First-principles data

Zr₂MnCl₆ (P3m1, trigonal) by r2SCAN+U => D_calc 3.63 g/cm3, energy relative to competing phases 24 meV/atom
CrNaSe₂ (Fd3̄m, cubic) by r²SCAN => D_calc 4.75 g/cm3, energy relative to competing phases 26 meV/atom, cohesive energy (E_coh) 3.48 eV per atom
SnMg₃Cs₂Sb₄ (P4₂/mcm, tetragonal) by PBE => D_calc 4.31 g/cm3, energy relative to competing phases -31 meV/atom, cohesive energy (E_coh) 2.44 eV per atom
La₂Te (I4/mmm, tetragonal) by PBE => atomic volume 33.8 A^3/atom
half-Heusler BiPtGd by r²SCAN => total magnetic moment per atom 0.00 Bohr magnetons per atom; vs experimental value: saturation moment per atom 2.167 μB (single crystal, in a saturating field, 1.4 K, high-field magnetisation)
CsHSO3 (R3m) by r²SCAN => formation energy from the elements -1.54 eV per atom
VLuSr₂O₆ (Cmc2₁, orthorhombic) by r²SCAN => B0 61 GPa
epsilon-silver vanadium oxide (C2/m, monoclinic) by r²SCAN => D_calc 4.73 g/cm3, energy relative to competing phases 24 meV/atom, cohesive energy (E_coh) 5.37 eV per atom
cuprous cyanide (P6₃mc, hexagonal) by HSE06 => calculated smallest direct band-gap energy Eg,dir 2.59 eV
Co₄Mg₂GeO₈ (I4/mmm, tetragonal) by r2SCAN+U => total magnetic moment per atom 0.00 Bohr magnetons per atom
V₂La₃N₆ (I4/mmm, tetragonal) by r²SCAN => D_calc 6.58 g/cm3, energy relative to competing phases -140 meV/atom, cohesive energy (E_coh) 6.07 eV per atom, D(EF) 0.25 per eV per atom
RuLuCa₂O₆ (Pna2₁, orthorhombic) by r²SCAN => total magnetic moment per atom 0.00 Bohr magnetons per atom
Co₃MgYSi (R3, rhombohedral) by r²SCAN => maximum local magnetic moment 1.63 μB, μ0M 0.51 T, magnitude of the spin polarisation of the Fermi-level density of states 45 %, FM stabilisation energy against the most favourable competing order 19.5 meV per magnetic atom
MnRbO₂ (P4̄, tetragonal) by r²SCAN => atomic volume 16.6 A^3/atom
Hg₄SF₂ (Pnn2, orthorhombic) by r2SCAN+D4 => total magnetic moment per atom 0.00 Bohr magnetons per atom
Mo₂VCsO₈ (P3̄m1, trigonal) by r2SCAN+U => maximum local magnetic moment 1.47 μB, μ0M 0.00 T, FM stabilisation energy against the most favourable competing order -2 meV per magnetic atom